Simulation summary

C26H18N4Ni (Cmc2_1) by r2SCAN+rVV10 => volume per atom 9.0 Å^3/atom; vs experiment: volume = 9.38 Å³/atom (150 K, diffraction)
Ag1 Cu2 Zn1 (P4/mmm) by r2SCAN => volume per atom 13.5 Å^3/atom
BaLuP2O8 (P-3m1) by MACE-MPA-0 (machine-learned potential) => volume per atom 16.3 Å^3/atom
ordered GaSe0.5S0.5 (Cm) by PET-OMat-S+D3(BJ) (machine-learned potential) (remark: doubtful: it relaxed to a cell whose proportions differ from the given one's by over 8%) => volume per atom 22.7 Å^3/atom
beta-MoSi2, +0.8% (10-10) biaxial strain by PET-OMat-S+D3(BJ) (machine-learned potential) => volume per atom 13.2 Å^3/atom; vs experiment: unstrained MoSi2 (I4/mmm): volume = 13.42 Å³/atom (diffraction)
gamma-Bi2Sn2O7, +1% (110) biaxial strain by PET-OMAD-S (machine-learned potential) => volume per atom 13.8 Å^3/atom
Pt4 S4 Se6 Ti1 (P3m1) by rev-vdW-DF2 => volume per atom 20.1 Å^3/atom
Pb1 Te1 (P6_3mc) by LDA => volume per atom 33.8 Å^3/atom; vs experiment: Pb1 Te1 (Fm-3m): volume = 33.61 Å³/atom (298 K, diffraction)
Pd3FePt4 (P4/mmm) by HSE06 => volume per atom 14.8 Å^3/atom
CF2OS (P21/c), -2.25% biaxial strain in the (010) plane by r2SCAN+D3(BJ) => volume per atom 14.8 Å^3/atom
YScIn2N4 (I-4m2) by LDA => volume per atom 12.4 Å^3/atom
L12 Pd3Sn (Pm-3m) by PET-OMAD-S (machine-learned potential) => volume per atom 15.7 Å^3/atom; vs experiment: volume = 15.71 Å³/atom (diffraction)
YInAl2N4 (C2/m) by PET-OMat-S (machine-learned potential) => volume per atom 11.1 Å^3/atom
Ni1 Ru3 W2 (Cm), -2.4% (100) biaxial strain by HSE06 => volume per atom 13.6 Å^3/atom
Mo1 O3 Sr1 (Imma), -0.8% (001) biaxial strain by HSE06 (remark: doubtful) => volume per atom 12.2 Å^3/atom
Sr2RhCdN (P4/mmm), -2% uniaxial strain along [001] by PBEsol => volume per atom 22.0 Å^3/atom
Li2InGaSe4 (I-42m) by HSE06 (remark: doubtful: it relaxed to a cell whose proportions differ from the given one's by over 8%) => volume per atom 26.9 Å^3/atom
YSc2Pd3 (P4/mmm), at 10 GPa by PET-OMat-S (machine-learned potential) => volume per atom 17.8 Å^3/atom
Bi2 Mg1 Sn1 (I-42d), pressurized to 6 GPa by PET-OMAD-S (machine-learned potential) => volume per atom 32.5 Å^3/atom
Cu4 Ir1 Ta1 (F-43m) by r2SCAN => volume per atom 12.6 Å^3/atom
Au1 Fe1 Ni2 (R-3m), -1.5% (0001) biaxial strain by PBEsol => volume per atom 12.4 Å^3/atom
Mn2 N1 (P-31m) by r2SCAN => volume per atom 10.0 Å^3/atom
ordered Mo0.25W0.75S2 (Imm2), -0.5% [100] uniaxial strain by PET-OMat-S+D3(BJ) (machine-learned potential) => volume per atom 17.5 Å^3/atom
galena (PbS) by PET-MAD-S 1.6 (machine-learned potential) => volume per atom 26.8 Å^3/atom; vs experiment: volume = 25.86 Å³/atom (120 K, diffraction)
NaScTe2 (P63/mmc) by LDA => volume per atom 27.2 Å^3/atom
B5 C1 Si4 Ti10 (Pm), +0.5% [100] uniaxial strain by PET-MAD-S 1.6 (machine-learned potential) => volume per atom 13.3 Å^3/atom
Ge4 Sc8 Se3 Te1 (R-3m) by r2SCAN => volume per atom 21.6 Å^3/atom
I4 Rb1 Tl3 (Cmmm) by vdW-DF3-opt1 => volume per atom 42.5 Å^3/atom
Ag1 Al3 Pr1 (I4mm) by PBEsol => volume per atom 20.0 Å^3/atom
Co2 Fe1 Mn1 Pd6 (P2_1/m) by r2SCAN => volume per atom 14.1 Å^3/atom
Tl8Al (I4/mmm) by r2SCAN => volume per atom 28.9 Å^3/atom
C1 Mg1 Se1 Sn1 (Pmm2) by r2SCAN => volume per atom 20.8 Å^3/atom